First-principles data

| crystal | space group | case | theory | remark | result | measured |
|---|---|---|---|---|---|---|
| ZnCd2Hg3Te6 | P3m1 | - | PBEsol | doubtful | lattice thermal conductivity across the c axis at 300 K 1.700 W/(m K) | - |
| europium iridium germanide EuIr2Ge2 | I4/mmm | on the lattice of CaIr2Ge2 | MACE-MPA-0 (machine-learned potential) | without LO-TO splitting | highest zone-center phonon 257 cm⁻¹ | - |
| CrCoGe | P63/mmc | - | r2SCAN | - | density 8.086 g/cm³; mean distance to the nearest neighbour 2.443 Å; lattice constant a 4.050 Å; lattice constant c 5.307 Å; mean distance from the Cr site to its 14 nearest neighbours 2.684 Å | a = 4.092, c = 5.145 Å (300 K, diffraction) |
| Hf-Ti-Mo-Pt compound HfTi3Mo2Pt2 | I4mm | - | PBEsol | - | lowest optical phonon at the zone centre (negative if imaginary) 69.93 cm⁻¹ | - |